GFN1-xTB (tight binding) predicts that Zr2S (space group #63) has a density of electronic states g(E) within roughly 0.4 eV on either side of the Fermi level of 4.135 states/eV per atom. WC gives ordered Cd0.5Zn0.5S0.75Se0.25 (space group #35) (+1.2% uniaxial strain along [010]) a ΔE vs. the undeformed cell of 0.629 meV per atom and a σ_uniaxial (tensile > 0) of 0.774 GPa. TM predicts that CsAgSn2O3 (space group #5) (remark: doubtful: it includes the strain energy of another functional's geometry) has an enthalpy of formation of -1.06 eV atom⁻¹. rMS-RPBEl predicts that TaAl5 (space group P4/mmm) has a calculated VBM–CBM gap of 0.00 eV. PBEsol predicts that YScNi2Al4 (space group #38) has a Debye temperature from elastic wave velocities of 485.5 K. rVV10 gives Zr2PSeS (space group #10) an atomic volume of 22.1 Å3/atom. r2SCAN gives Al3PSb2 (space group P3m1) a mass density of 3.740 g/cm3, an average nearest-neighbor distance of 2.519 Å, a lattice constant a of 4.201 Å, a lattice parameter c of 10.33 Å and a mean distance between the aluminum site and the 4 closest atoms of 2.579 Å. PBEsol predicts that AgCuGa2Te3S (space group #8) (+3% biaxial strain in the (001) plane, other dimensions held) has a calculated VBM–CBM gap of 0.00 eV. PBEsol predicts that Ca2La2CuAgP4 (space group Cm) has a B0 of 62 GPa. r2SCAN gives BaSr2SnO (space group #123) a B0 of 45 GPa. LDA gives Cu3Au-type PtNi3 (+0.5% biaxial strain in the (001) plane) a density of electronic states g(E) within roughly 0.2 eV on either side of the Fermi level of 1.700 states/eV per atom, an average band velocity magnitude at EF of 2.496 10⁵ m/s, a near-EF spin polarization of -61.84 % and a maximum site-projected spin moment of 0.695 μ_B. vdW-DF3-opt2 predicts that TiNbSe (space group #129) has an atomic volume of 18.2 Å3/atom. B1WC gives BaAl2Te4 (space group #97) a calculated VBM–CBM gap of 2.44 eV. SevenNet-l3i5+D3(BJ) (machine-learned potential) predicts that ordered GaSe0.5S0.5 (space group #160) (remark: without LO-TO splitting) has an ω_max(Γ) of 314 cm-1. Experiment gives GaSe0.5S0.5 (alloy, layered hexagonal, P63/mmc) a highest zone-centre phonon of 340 cm⁻¹ (Raman spectroscopy). HSE06 predicts that Be4CdS5 (space group #119) has a calculated direct gap Eg,dir of 3.856 eV. r2SCAN gives ordered CuInS0.5Te0.5Se (space group #5) a largest normal-mode wavenumber at the simulation cell's Brillouin-zone center of 288.2 cm-1 and an energy relative to the composition-weighted average of Cu2In2SSe3 and Cu2In2STe3 in their C2 forms of 5.128 meV per atom. r2SCAN predicts that Ba2CaZn3O3S3 (space group #146) (-4.5% biaxial strain in the (0001) plane, other dimensions held) has a calculated direct gap Eg,dir of 3.533 eV. ωB97X predicts that Cs2H2FBr3 (space group #42) (on the lattice of Cs2H2FCl3) has a calculated direct gap Eg,dir of 9.303 eV. GFN1-xTB (tight binding) predicts that ordered Ge0.2Si0.8C (space group #160) has a calculated VBM–CBM gap of 2.00 eV. LDA predicts that FeIr2Rh (space group #119) (at 4 GPa) has a density of electronic states g(E) within roughly 0.2 eV on either side of the Fermi level of 1.184 states/eV per atom, an average band velocity magnitude at EF of 4.161 10⁵ m/s, a near-EF spin polarization of -5.02 % and a maximum site-projected spin moment of 1.277 μ_B. MACE-MPA-0 (machine-learned potential) gives AgZnGaSe3 (space group #8) a wavenumber of the lowest-lying optical phonon at the Brillouin zone centre (negative if imaginary) of 38.82 cm-1. HSE06 gives MgZn5Se4Te2 (space group #157) a calculated direct gap Eg,dir of 2.304 eV. mBEEF gives Mg2PbZnSe4 (space group I-42m) an enthalpy of formation of -0.95 eV atom⁻¹. PBEsol gives Ba2Zn3Ga (space group #25) a density of electronic states g(E) within roughly 0.2 eV on either side of the Fermi level of 0.867 states/eV per atom. revTPSS gives HfNi2Si2 (space group #139) (-2% uniaxial strain along [001]) a density of electronic states g(E) within roughly 0.2 eV on either side of the Fermi level of 0.483 states/eV per atom, a ΔE vs. the undeformed cell of 2.821 meV per atom and a σ_uniaxial (tensile > 0) of -3.392 GPa. mBEEF gives TaS (space group #194) a density of electronic states g(E) within roughly 0.2 eV on either side of the Fermi level of 0.567 states/eV per atom and an average band velocity magnitude at EF of 6.492 10⁵ m/s. DD-r2SCANH predicts that NaMoTl2F6 (space group #225) has a calculated VBM–CBM gap of 4.56 eV. LDA predicts that ordered Ga0.25Al0.75P0.75Sb0.25 (space group #8) has an atomic volume of 21.8 Å3/atom. GW (G₀W₀@r2SCAN) predicts that ordered MgS0.2Se0.8 (space group #71) has a calculated direct gap Eg,dir of 3.146 eV. TASK predicts that Na3Bi2SbTe6 (space group #12) has a CBM effective mass of 0.20 m₀. PET-MAD-S 1.6 (machine-learned potential) gives Zn3SSe2 (space group #157) an isotropic average of the lattice thermal conductivity tensor at 300 K of 14.52 W m⁻¹ K⁻¹, a lattice thermal conductivity perpendicular to the c axis at 300 K of 14.92 W m⁻¹ K⁻¹, a lattice thermal conductivity parallel to c (300 K) of 13.74 W m⁻¹ K⁻¹ and a Tr(κL)/3 at 300 K with zero isotopic mass variance of 15.20 W m⁻¹ K⁻¹. Stillinger-Weber (force field) gives Hg6SSe4Te (space group P3m1) an atomic volume of 28.4 Å3/atom.